Calculated properties

According to DFT-HSE06, Ag1 Sc1 Te2 (P3m1) has a calculated Eg^dir of 1.87 eV, a ρ of 5.77 g/cm³ and a decomposition energy ΔEd (compound minus competing phases) of 28 meV atom⁻¹.

According to DFT-HSE06, zavaritskite (BiOF) (P4/nmm) has a calculated Eg^dir of 4.52 eV and a ρ of 9.29 g/cm³. In the lab, it shows a band gap of 3.6 eV (direct) and a density of 9.21 g/cm³ (zavaritskite, from X-ray cell).

At the HSEsol level, Cu1 P1 S3 (C222) shows a calculated Eg^dir of 2.46 eV, a ρ of 3.34 g/cm³ and a decomposition energy ΔEd (compound minus competing phases) of 32 meV atom⁻¹. As measured, Cu1 P1 S3 (P42/mnm) has a band gap of 2.2 eV (298 K, UV-vis diffuse reflectance).

At the HSEsol level, Tl3InCl6 (P-1) shows a calculated Eg^dir of 4.17 eV, a ρ of 5.39 g/cm³ and a decomposition energy ΔEd (compound minus competing phases) of 34 meV atom⁻¹.